Calculations on Ge₂Sn₄SiC (No. 38) (-1.6% uniaxial strain along [100]) with PBEsol (remark: without LO-TO splitting) yield a maximum zone-center phonon frequency (no LO-TO splitting) of 492 cm^-1.
Calculations on Y2IrGa3 (Cm) with PET-OMAD-S (machine-learned potential) (remark: without LO-TO splitting) yield a maximum zone-center phonon frequency (no LO-TO splitting) of 219 cm^-1.
With rVV10, we obtain for Hf₂ZrSSe₅ (No. 156) (remark: without LO-TO splitting) a maximum zone-center phonon frequency (no LO-TO splitting) of 287 cm^-1.
With r2SCAN, we obtain for Pd₅Sn₇ (No. 107) (-1.5% uniaxial strain along [100]) (remark: without LO-TO splitting) a maximum zone-center phonon frequency (no LO-TO splitting) of 201 cm^-1.
With r2SCAN, we obtain for Au₂AgIn₂Sn (No. 115) (-0.75% biaxial strain in the (001) plane) (remark: without LO-TO splitting) a maximum zone-center phonon frequency (no LO-TO splitting) of 150 cm^-1.
With SevenNet-0 (machine-learned potential), we obtain for CaGa₃Al (No. 107) (remark: without LO-TO splitting) a maximum zone-center phonon frequency (no LO-TO splitting) of 295 cm^-1.
With HSE06, we obtain for AgCdBi (C2/m) (on the lattice of AgZnBi) (remark: without LO-TO splitting) a maximum zone-center phonon frequency (no LO-TO splitting) of 176 cm^-1.
With MACE-MPA-0+D3(BJ) (machine-learned potential), we obtain for Hf₂N₂Se (No. 71) (remark: without LO-TO splitting) a maximum zone-center phonon frequency (no LO-TO splitting) of 532 cm^-1.
With PET-OMat-S (machine-learned potential), we obtain for ordered K₀.₅Na₀.₅ZnP (No. 164) (remark: without LO-TO splitting) a maximum zone-center phonon frequency (no LO-TO splitting) of 315 cm^-1.
Calculations on Zr₃Au₆Fe₂Co (No. 12) with PBEsol (remark: without LO-TO splitting) yield a maximum zone-center phonon frequency (no LO-TO splitting) of 219 cm^-1.
With PBEsol, we obtain for TiIrHgAl (No. 216) (remark: without LO-TO splitting) a maximum zone-center phonon frequency (no LO-TO splitting) of 250 cm^-1.
With HSE06, we obtain for CdZn₂In₂O₆ (No. 160) (at 2.5 GPa) (remark: without LO-TO splitting) a maximum zone-center phonon frequency (no LO-TO splitting) of 690 cm^-1.
Calculations on Ag₅Si (No. 189) with PET-OMat-S (machine-learned potential) (remark: without LO-TO splitting) yield a maximum zone-center phonon frequency (no LO-TO splitting) of 165 cm^-1.
With PBEsol, we obtain for ordered Hf₀.₇₅Zr₀.₂₅Se₂ (No. 10) (remark: doubtful: it relaxed to a cell whose proportions differ from the given one's by over 8%; without LO-TO splitting) a maximum zone-center phonon frequency (no LO-TO splitting) of 261 cm^-1.
With PBEsol, we obtain for SrLa₂Ag (No. 99) (remark: without LO-TO splitting) a maximum zone-center phonon frequency (no LO-TO splitting) of 109 cm^-1.
With HSE06, we obtain for MgZr₃ (No. 139) (+1.5% biaxial strain in the (001) plane) (remark: without LO-TO splitting) a maximum zone-center phonon frequency (no LO-TO splitting) of 255 cm^-1.
With r2SCAN+D3(BJ), we obtain for TaPO₅ (No. 129) (remark: without LO-TO splitting) a maximum zone-center phonon frequency (no LO-TO splitting) of 1191 cm^-1.
With PET-MAD-S 1.6 (machine-learned potential), we obtain for ScPdGaAl₄ (No. 123) (remark: without LO-TO splitting) a maximum zone-center phonon frequency (no LO-TO splitting) of 344 cm^-1.
With PBEsol, we obtain for CsRbNaAlH₆ (No. 216) (+1% biaxial strain in the (001) plane, other dimensions held) (remark: without LO-TO splitting) a maximum zone-center phonon frequency (no LO-TO splitting) of 1427 cm^-1.
With PET-OMat-S (machine-learned potential), we obtain for MgNb₂Ni₃ (No. 123) (on the lattice of MgNb2Ir3) (remark: without LO-TO splitting) a maximum zone-center phonon frequency (no LO-TO splitting) of 189 cm^-1.
With r2SCAN, we obtain for Mg4SeTe3 (Pm) (remark: without LO-TO splitting) a maximum zone-center phonon frequency (no LO-TO splitting) of 285 cm^-1.
With PBEsol, we obtain for tetragonal SrC₂ (remark: without LO-TO splitting) a maximum zone-center phonon frequency (no LO-TO splitting) of 1865 cm^-1. Experimentally, SrC2 (I4/mmm) has a highest zone-centre phonon of 1850 cm⁻¹ (powder).
With PBEsol, we obtain for La2Pd2PAsO2 (P4mm) (remark: without LO-TO splitting) a maximum zone-center phonon frequency (no LO-TO splitting) of 393 cm^-1.
With PBEsol, we obtain for Sc₃InO₆ (No. 164) (remark: without LO-TO splitting) a maximum zone-center phonon frequency (no LO-TO splitting) of 657 cm^-1.
Calculations on TaWCo₄ (No. 65) (on the lattice of TaWMo4) with r2SCAN (remark: doubtful; without LO-TO splitting) yield a maximum zone-center phonon frequency (no LO-TO splitting) of 173 cm^-1.
Calculations on ordered Ba₀.₂₅Sr₀.₇₅HfO₃ (No. 123) with r2SCAN (remark: without LO-TO splitting) yield a maximum zone-center phonon frequency (no LO-TO splitting) of 805 cm^-1.
Calculations on TiVGe (No. 25) with SevenNet-0 (machine-learned potential) (remark: doubtful: it relaxed to a cell whose proportions differ from the given one's by over 8%; without LO-TO splitting) yield a maximum zone-center phonon frequency (no LO-TO splitting) of 272 cm^-1.
With HSE06, we obtain for TaW₃Si₈ (No. 47) (remark: without LO-TO splitting) a maximum zone-center phonon frequency (no LO-TO splitting) of 450 cm^-1.
Calculations on ZnTe (P63mc) (at 2 GPa) with CHGNet 0.3.0+D3(BJ) (machine-learned potential) (remark: without LO-TO splitting) yield a maximum zone-center phonon frequency (no LO-TO splitting) of 178 cm^-1. In the lab, ZnTe (zinc blende, F-43m) at ambient pressure shows a highest zone-centre phonon of 177 cm⁻¹ (single crystal, 300 K, off-resonance Raman).
Calculations on Ga₂At₃ (No. 141) (-0.75% biaxial strain in the (110) plane) with PBEsol (remark: without LO-TO splitting) yield a maximum zone-center phonon frequency (no LO-TO splitting) of 122 cm^-1.
With HISS, we obtain for YZrIn₂ (No. 225) (remark: without LO-TO splitting) a maximum zone-center phonon frequency (no LO-TO splitting) of 167 cm^-1.
Calculations on Hf₂TiC₃ (No. 139) with PBEsol (remark: without LO-TO splitting) yield a maximum zone-center phonon frequency (no LO-TO splitting) of 706 cm^-1.